Calculated properties

Nd2OSeF2 [P63/m] / r2SCAN / electron effective mass in the ab plane: 2.3 m₀ / electron effective mass along the c axis: 0.59 m₀
Rh2Nb4Ta5 [C2/m] / r2SCAN / unscreened free-electron (Drude) plasma energy: 4.22 eV / minimum principal-axis bare plasma energy ħω_p,min: 3.50 eV / position of the lowest plasmon resonance: 21.64 eV / localised surface plasmon Q factor (−ε_1/ε_2) for 633 nm light: 0.36 / opaque-surface solar absorptance α_sol: 32 % / luminous transmittance T_lum for a 10 nm thin film: 17 %
CuNi2Ti3P6O24 [P1] / r2SCAN+U / valence band edge splitting ΔE_v between spin channels: 0.39 eV / energy of the other spin channel's band edge above the conduction band minimum: 0.01 eV
Fe5Ni [Cmmm] / r2SCAN / shear modulus G: 77.8 GPa / Young's modulus E: 205 GPa / Poisson's coefficient ν: 0.32 / volumetric mass density: 8.05 g/cm3 / bulk modulus (K): 185 GPa / universal elastic anisotropy (A_U): 1.1
C9H8ClNO3 [P-1] / r2SCAN+rVV10 / average volume per atom: 10.3 Å³ per atom [experimental value: volume 10.76 Å³/atom (120 K, diffraction)]
MnFrF3 [Pm-3m] / r2SCAN+U / average volume per atom: 16.9 Å³ per atom
Al7Y6 [R-3m] / r2SCAN / plasma energy ħω_p: 2.93 eV / v_F,rms: 3.47 ×10⁵ m/s / figure of merit ρ_0λ: 22.5 ×10⁻¹⁶ Ω m² / ω_p,min: 2.37 eV / largest principal plasma frequency: 3.17 eV / best-axis ρλ: 19.6 ×10⁻¹⁶ Ω m²
EuB2H6 [C2/m], 151Eu Mössbauer spectroscopy / r2SCAN / δ(Eu) relative to EuF3: -14.5 mm/s / Eu quadrupole interaction eQV_zz: 9.68 mm/s / europium electric field gradient (V_zz): 7.70 ×10²¹ V/m² / asymmetry parameter η of the Eu EFG tensor: 0.11
Ni2Sr3O5 [Immm] / r2SCAN+U / density of states effective mass for electrons: 2.1 m₀ / effective DOS N_c (T = 300 K): 7.6e+19 cm⁻³ / splitting between the lowest and second-lowest conduction bands: 0.39 eV / hole mass: 2.6 m₀ / DOS effective mass m*_DOS (holes): 5.3 m₀ / valence-band effective DOS at 300 K: 3.1e+20 cm⁻³
Zr6C2NS3 [C2/m] / r2SCAN / Fermi-level DOS projected onto Zr 4d orbitals (per eV per Zr atom): 0.90 / Fermi-level DOS projected onto C 2p orbitals (per eV per C atom): 0.041 / Fermi-level DOS projected onto N 2p orbitals (per eV per N atom): 0.034 / Fermi-level DOS projected onto S 3p orbitals (per eV per S atom): 0.10
TaRhGa [P63/mmc] / r2SCAN / DOS at the Fermi level: 0.56 per eV per atom
vanadocene (C10H10V) / r2SCAN+rVV10 / magnetic moment per atom: 0.00 μ_B/atom